Relaxed structures from a DFT study of Ni on Sb's site in Sb2Te3 (R-3m)

They can include metastable forms and reference structures, such as a clean host or a free molecule. Learned potentials proposed many of the starting structures, and made any amorphous part.

A periodic cell (NiSb19Te30, charge -2, net moment 1 μB), relaxed in DD-RSH-CAM with forces of up to 0.16 eV/Å left:
50
Lattice="10.7161 -3.7122 0 -4.2864 2.4748 -10.3073 0 14.8487 0" pbc="T T T"
Te 0.061 2.438 -10.262
Te -2.144 6.189 -10.283
Te 2.152 6.176 -10.291
Te 6.419 6.179 -10.286
Te -0.009 9.884 -10.3
Te 4.18 2.402 -10.206
Sb 6.371 1.216 -8.297
Sb 0.032 4.91 -8.261
Sb 4.232 4.921 -8.273
Sb -2.174 8.674 -8.306
Sb 2.131 8.668 -8.326
Sb 6.426 8.674 -8.323
Sb 0.021 12.435 -8.345
Sb 4.296 12.415 -8.307
Sb -2.046 16.063 -8.342
Ni 2.186 1.339 -8.181
Te 0.116 14.892 -6.806
Te 4.201 0.041 -6.735
Te 2.121 3.62 -6.72
Te -2.135 3.685 -6.605
Te 6.395 3.702 -6.59
Te -0.025 7.441 -6.612
Te 4.247 7.43 -6.63
Te 6.418 11.142 -6.649
Te -2.169 11.171 -6.626
Te 2.117 11.176 -6.63
Te 6.443 -1.245 -3.7
Te 6.438 6.138 -3.673
Te 0.013 9.872 -3.676
Te 4.291 9.895 -3.658
Te 8.596 9.924 -3.681
Te 2.156 13.63 -3.665
Te 4.324 2.443 -3.623
Te 8.599 2.428 -3.645
Te 0.039 2.488 -3.607
Te 2.133 6.144 -3.614
Sb 8.605 -2.44 -1.96
Sb 6.456 1.233 -1.97
Sb 8.521 4.972 -1.973
Sb 2.108 8.63 -1.952
Sb -0.015 12.394 -2.003
Sb 4.284 12.39 -2.001
Sb 2.21 1.241 -1.855
Sb -0.055 4.906 -1.852
Sb 4.287 4.976 -1.947
Sb 6.435 8.786 -1.891
Te 8.557 7.415 -0.011
Te 2.133 11.137 -0.005
Te 6.436 11.171 -0.014
Te -0.006 14.849 -0.012

A periodic cell (NiSb19Te30, charge -2, net moment 3 μB), relaxed in DD-RSH-CAM:
50
Lattice="10.7161 -3.7122 0 -4.2864 2.4748 -10.3073 0 14.8487 0" pbc="T T T"
Te 6.428 -1.226 -10.306
Te -2.151 6.192 -10.261
Te 2.147 6.173 -10.284
Te 6.421 6.189 -10.275
Te 0.002 9.909 -10.28
Te 4.281 9.909 -10.292
Te -2.147 13.63 -10.294
Te 2.153 13.722 -10.265
Te 0.102 2.401 -10.228
Te 4.197 2.428 -10.232
Ni 2.117 1.21 -8.488
Sb 6.357 1.225 -8.284
Sb 0.032 4.885 -8.288
Sb 4.255 4.897 -8.299
Sb -2.12 8.665 -8.299
Sb 2.155 8.654 -8.314
Sb 6.447 8.684 -8.318
Sb 0.031 12.417 -8.327
Sb 4.276 12.411 -8.327
Sb -2.082 16.078 -8.317
Te 4.084 0.106 -6.794
Te 2.118 3.477 -6.81
Te 0.122 14.919 -6.793
Te -2.167 3.719 -6.606
Te 6.409 3.729 -6.613
Te -0.007 7.417 -6.617
Te 4.26 7.425 -6.637
Te -2.143 11.19 -6.622
Te 2.128 11.166 -6.633
Te 6.404 11.165 -6.644
Te 6.439 -1.243 -3.685
Te 8.598 9.915 -3.658
Te 0.049 2.493 -3.606
Te 4.312 2.489 -3.607
Te 8.608 2.458 -3.626
Te 2.139 6.165 -3.585
Te 6.443 6.182 -3.626
Te 0.02 9.877 -3.645
Te 4.299 9.877 -3.646
Te 2.163 13.631 -3.647
Sb -0.005 12.399 -1.981
Sb 4.292 12.378 -1.968
Sb 8.574 -2.466 -1.947
Sb 6.433 1.235 -1.946
Sb 2.13 1.254 -1.914
Sb -0.013 4.954 -1.874
Sb 4.268 4.952 -1.898
Sb 8.566 4.953 -1.932
Sb 2.127 8.66 -1.929
Sb 6.426 8.666 -1.946

A periodic cell (NiSb19Te30, charge -3), relaxed in DD-RSH-CAM with forces of up to 0.16 eV/Å left:
50
Lattice="10.7161 -3.7122 0 -4.2864 2.4748 -10.3073 0 14.8487 0" pbc="T T T"
Te -0.009 9.903 -10.303
Sb 4.227 4.839 -8.388
Sb 2.126 8.654 -8.359
Sb 0.071 12.492 -8.375
Sb 0.077 4.893 -8.27
Sb 6.417 8.65 -8.293
Sb -2.163 8.668 -8.328
Sb -2.016 16.032 -8.348
Sb 6.414 1.139 -8.243
Sb 4.344 12.414 -8.233
Ni 0.161 2.363 -7.735
Te 4.29 0.008 -6.689
Te 2.118 3.654 -6.65
Te 4.233 7.353 -6.705
Te -2.179 11.161 -6.66
Te 2.119 11.189 -6.658
Te -2.06 3.659 -6.558
Te 6.396 3.672 -6.637
Te -0.017 7.54 -6.608
Te 6.365 11.074 -6.596
Te 0.05 14.88 -6.643
Te 6.473 -1.262 -3.737
Te 8.624 2.457 -3.696
Te 2.188 6.164 -3.697
Te 6.451 6.161 -3.691
Te 0.035 9.898 -3.715
Te 4.308 9.886 -3.672
Te 8.59 9.869 -3.705
Te 2.188 13.616 -3.691
Te 0.065 2.441 -3.648
Te 4.339 2.434 -3.645
Sb 8.663 -2.493 -2.033
Sb 6.533 1.225 -2.02
Sb 4.265 4.966 -2.023
Sb 8.515 4.976 -1.995
Sb 2.131 8.619 -1.991
Sb 4.328 12.335 -2.013
Sb 0.016 12.366 -2.023
Sb 2.229 1.202 -1.863
Sb 6.452 8.765 -1.862
Sb -0.034 4.874 -1.84
Te 4.403 -0.034 -0.052
Te 8.593 -0.062 -0.028
Te 2.156 3.716 -0.027
Te 6.472 3.701 -0.032
Te -0.001 7.406 -0.013
Te 8.579 7.428 -0.037
Te 2.151 11.104 -0.039
Te 6.455 11.162 -0.042
Te 0.006 14.844 -0.039

A periodic cell (NiSb19Te30, charge -3, net moment 2 μB), relaxed in DD-RSH-CAM:
50
Lattice="10.7161 -3.7122 0 -4.2864 2.4748 -10.3073 0 14.8487 0" pbc="T T T"
Te 4.234 2.442 -10.288
Te -2.153 6.184 -10.305
Te 2.134 6.189 -10.29
Te -0.014 9.914 -10.294
Te -2.158 13.651 -10.305
Te 0.116 2.391 -10.216
Sb -2.161 8.667 -8.382
Sb 6.401 8.68 -8.413
Sb 4.255 12.439 -8.376
Sb 0.042 4.887 -8.31
Sb 4.234 4.94 -8.307
Sb 2.104 8.691 -8.344
Sb -0.037 12.422 -8.293
Sb -2.108 16.059 -8.308
Sb 6.365 1.225 -8.241
Ni 1.985 1.342 -7.97
Te 4.11 0.089 -6.779
Te 2.132 3.689 -6.7
Te -0.036 7.438 -6.67
Te 4.263 7.438 -6.683
Te -2.188 11.162 -6.674
Te 6.365 11.162 -6.703
Te 0.002 14.883 -6.715
Te -2.167 3.712 -6.598
Te 6.394 3.728 -6.627
Te 2.103 11.177 -6.649
Te 6.433 -1.224 -3.681
Te 8.58 2.42 -3.651
Te 6.43 6.148 -3.699
Te 0.015 9.894 -3.683
Te 4.296 9.914 -3.666
Te 8.581 9.915 -3.673
Te 2.136 13.638 -3.678
Te 0.052 2.46 -3.631
Te 4.313 2.461 -3.62
Te 2.152 6.197 -3.623
Sb 4.234 4.974 -1.96
Sb 8.524 4.958 -2.049
Sb 2.091 8.638 -1.969
Sb -0.033 12.411 -1.973
Sb 4.29 12.398 -2.005
Sb 8.543 -2.46 -1.937
Sb 6.417 1.221 -1.894
Sb 2.17 1.253 -1.925
Sb -0.089 4.886 -1.856
Sb 6.434 8.767 -1.938
Te 6.416 11.177 -0.073
Te 10.694 -3.696 -0.019
Te 10.699 3.722 -0.014
Te 8.546 7.429 -0.027

A periodic cell (NiSb19Te30, charge +1), relaxed in DD-RSH-CAM:
50
Lattice="10.7161 -3.7122 0 -4.2864 2.4748 -10.3073 0 14.8487 0" pbc="T T T"
Te -2.138 6.228 -10.282
Te 2.151 6.179 -10.302
Te -4.274 9.945 -10.299
Te -2.155 13.663 -10.305
Te 0.127 2.396 -10.197
Te 4.177 2.425 -10.223
Ni 2.123 1.258 -8.526
Sb 4.269 12.43 -8.367
Sb 6.353 1.236 -8.302
Sb 0.008 4.888 -8.29
Sb 4.239 4.909 -8.274
Sb -2.157 8.659 -8.281
Sb 2.124 8.666 -8.276
Sb 0.013 12.411 -8.317
Sb -2.089 16.101 -8.337
Sb 6.429 8.713 -8.238
Te 4.067 0.112 -6.853
Te 0.166 14.927 -6.866
Te 2.12 3.514 -6.808
Te -2.153 3.706 -6.586
Te 6.404 3.736 -6.568
Te -0.023 7.458 -6.591
Te 4.248 7.461 -6.58
Te -2.151 11.22 -6.571
Te 2.124 11.21 -6.618
Te 6.399 11.195 -6.61
Te 6.436 -1.237 -3.762
Te 8.605 2.444 -3.666
Te 4.308 2.519 -3.673
Te 6.449 6.128 -3.711
Te 0.029 9.894 -3.679
Te 4.283 9.894 -3.728
Te 8.613 9.88 -3.739
Te 2.176 13.634 -3.714
Te 0.035 2.533 -3.632
Te 2.135 6.219 -3.595
Sb 4.315 12.382 -2.064
Sb 8.587 -2.483 -2.023
Sb 2.172 1.28 -2.023
Sb 6.438 1.26 -2.034
Sb 8.574 4.972 -1.977
Sb 6.454 8.671 -2.007
Sb 0.017 12.393 -1.992
Sb -0.007 5.011 -1.877
Sb 4.292 4.996 -1.921
Sb 2.14 8.685 -1.927
Te -0.001 0.051 -0.029
Te 4.298 7.411 -0.004
Te 8.566 7.432 -0.043
Te 6.455 11.172 -0.043

A periodic cell (NiSb19Te30, charge +1, net moment 2 μB), relaxed in DD-RSH-CAM:
50
Lattice="10.7161 -3.7122 0 -4.2864 2.4748 -10.3073 0 14.8487 0" pbc="T T T"
Te -2.144 6.222 -10.282
Te 2.152 6.181 -10.303
Te 6.429 6.227 -10.297
Te -2.153 13.658 -10.305
Te 0.11 2.405 -10.217
Te 4.195 2.44 -10.225
Ni 2.123 1.262 -8.492
Sb 4.273 12.418 -8.362
Sb 6.359 1.237 -8.301
Sb 0.004 4.887 -8.297
Sb 4.23 4.911 -8.268
Sb -2.156 8.657 -8.286
Sb 2.121 8.66 -8.274
Sb 0.004 12.419 -8.313
Sb -2.086 16.095 -8.338
Sb 6.43 8.717 -8.245
Te 4.121 0.08 -6.841
Te 2.106 3.552 -6.789
Te 0.142 14.912 -6.812
Te -2.158 3.706 -6.597
Te 6.408 3.744 -6.579
Te -0.026 7.448 -6.586
Te 4.253 7.46 -6.581
Te -2.157 11.21 -6.575
Te 2.12 11.203 -6.626
Te 6.412 11.191 -6.605
Te 6.429 -1.237 -3.757
Te 8.608 2.447 -3.677
Te 4.309 2.499 -3.689
Te 6.428 6.149 -3.71
Te 0.027 9.89 -3.687
Te 4.294 9.895 -3.727
Te 8.62 9.891 -3.736
Te 2.18 13.638 -3.722
Te 0.045 2.53 -3.649
Te 2.136 6.228 -3.62
Sb 4.311 12.377 -2.059
Sb 8.591 -2.474 -2.018
Sb 2.163 1.281 -2.02
Sb 6.437 1.263 -2.031
Sb 8.563 4.981 -1.988
Sb 6.465 8.674 -2.012
Sb 0.018 12.39 -1.991
Sb 0.01 5.002 -1.889
Sb 4.284 4.985 -1.925
Sb 2.14 8.688 -1.93
Te -0.001 0.047 -0.02
Te 4.298 7.416 -0.007
Te 8.568 7.434 -0.04
Te 6.454 11.178 -0.025

A periodic cell (NiSb19Te30, charge -3, net moment 2 μB), relaxed in DD-RSH-CAM with forces of up to 0.23 eV/Å left:
50
Lattice="10.7161 -3.7122 0 -4.2864 2.4748 -10.3073 0 14.8487 0" pbc="T T T"
Te 0 9.904 -10.303
Sb 4.232 4.819 -8.374
Sb 2.141 8.669 -8.352
Sb 0.077 12.504 -8.373
Sb -2.094 15.985 -8.366
Sb 0.073 4.966 -8.269
Sb 6.4 8.628 -8.291
Sb -2.163 8.681 -8.308
Sb 6.457 1.12 -8.238
Sb 4.336 12.425 -8.246
Ni -0.002 2.447 -7.818
Te 4.3 0.013 -6.693
Te 2.081 3.645 -6.693
Te 4.232 7.347 -6.691
Te 0.03 14.913 -6.696
Te 6.407 3.659 -6.627
Te -0.005 7.571 -6.571
Te 6.362 11.07 -6.588
Te -2.182 11.164 -6.647
Te 2.126 11.209 -6.646
Te -2.047 3.631 -6.543
Te 6.472 -1.259 -3.738
Te 0.065 2.45 -3.651
Te 8.642 2.46 -3.684
Te 2.194 6.142 -3.692
Te 6.466 6.155 -3.685
Te 0.039 9.888 -3.722
Te 4.319 9.863 -3.678
Te 8.604 9.865 -3.715
Te 2.197 13.627 -3.68
Te 4.348 2.439 -3.632
Sb 8.664 -2.49 -2.058
Sb 6.538 1.215 -2.005
Sb 4.278 4.966 -2.001
Sb 8.528 4.98 -1.988
Sb 2.134 8.598 -1.995
Sb 4.323 12.333 -2.013
Sb 0.023 12.365 -2.024
Sb -0.044 4.868 -1.852
Sb 6.449 8.752 -1.865
Sb 2.266 1.199 -1.833
Te 4.417 -0.043 -0.071
Te 8.599 -0.064 -0.031
Te 2.164 3.721 -0.02
Te 6.479 3.699 -0.018
Te 0.007 7.398 -0.005
Te 8.586 7.424 -0.031
Te 2.151 11.081 -0.044
Te 6.461 11.156 -0.041
Te 0.007 14.844 -0.043
